fcc Ar (Fm-3m) / HSE06+D3 / calculated E_gap 10.19 eV [expt.: band gap 14.15 eV]
Lu2TaNbN4O2 (Pm) / LAK / calculated E_gap 2.97 eV
C4HN5 (P21/c) / r²SCAN+D3(BJ)-ATM / calculated E_gap 4.25 eV
Sr2SnO4 (Cmce) / GGA-PBEsol / calculated E_gap 2.93 eV [expt.: optical gap 4.6 eV (roughly, at an unstated temperature, by optical absorption)]
alpha-MnMoO4-type CrVO4, pressure: 3 GPa / HSE / calculated E_gap 3.22 eV [expt.: CrVO4 (Cmcm): optical gap 2.62 eV (from a Tauc plot for direct transitions, at room temperature, by optical absorption, on a pressed polycrystalline pellet)]
Co3CuPtNi3 (Fmmm) / PBEsol+DMFT / calculated E_gap 0.00 eV
K8NaLi3Sb4 (Imm2) / evGW0@PBEsol / calculated E_gap 1.21 eV
Ga3Al3Sb2PAs3 (Cm) / PBEsol0 / calculated E_gap 2.13 eV
Sr2CaPBi (P4/mmm), at 3 GPa / SOGGA / calculated E_gap 0.00 eV
CaAgTeF (P4/nmm), uniaxially strained by -1% along [001] / AM05 / calculated E_gap 1.26 eV
Na2HgSnS2Te2 (Fmm2) / HSE / calculated E_gap 0.72 eV
Zr2Cr2CN3 (Imm2), FM spin arrangement / HSE / calculated E_gap 0.00 eV
CoAu5In2Bi2 (P3m1) / mBEEF / calculated E_gap 0.00 eV
La2Zr2O7 (Fd-3m) / HSE12 / calculated E_gap 6.16 eV
CS2 (Cmce) / HSE06+D3 / calculated E_gap 4.25 eV
C6H8N2O2 (P21/c) / HSE06+D3(BJ) / calculated E_gap 3.12 eV
CuAlSe2 (P63/mmc) / LDA / calculated E_gap 0.79 eV [expt.: CuAlSe2 (I-42d): band gap 2.61 eV (diffuse reflectance)]
MoSi2-type Cr2Al, uniaxially strained by +1.5% along [001] / HSE / calculated E_gap 0.00 eV
BiAsO4 (I41/a) / r²SCAN / calculated E_gap 3.47 eV
MgPbSSe (R3m), uniaxially strained by +2.4% along [0001] / HSE06@PBE / calculated E_gap 1.12 eV
Mg2C (Fm-3m), +2% uniaxial strain along [111], other dimensions held / HSE / calculated E_gap 1.38 eV
PbGeSi (P-3m1) / HISS / calculated E_gap 0.00 eV
AlGaTeSSe (Pc), shear strain of +2.25% between the [100] and [010] directions / TASK / calculated E_gap 2.82 eV
Rh5Ni2 (I4/mmm), pressure: 8 GPa / GGA-PBEsol / calculated E_gap 0.00 eV
Rb2CuAuCl2Br4 (I4/mmm) / HSE (remark: doubtful: two programs disagree under PBEsol) / calculated E_gap 1.21 eV
double perovskite Ba2YSbO6 / r²SCAN0 / calculated E_gap 6.99 eV
Ge2Sn3S6Se4 (P3m1) / LDA (remark: doubtful: the gap is so narrow that the bands may be crossed or inverted) / calculated E_gap 0.09 eV
Zr2PtS6 (P-31m), biaxially strained by +1% in the (0001) plane / HSE06+D3 / calculated E_gap 2.13 eV
MnZnCu2Te4 (P-42m) / HSE (remark: not the ground state) / calculated E_gap 0.00 eV
AlB4NP4 (R3m) / GFN1-xTB (tight binding) / calculated E_gap 0.00 eV
Hf6CdBi2 (P-62m) / HSEsol / calculated E_gap 0.00 eV
SrCdF4 (I41/a), on the lattice of SrZnF4 / HSE / calculated E_gap 6.53 eV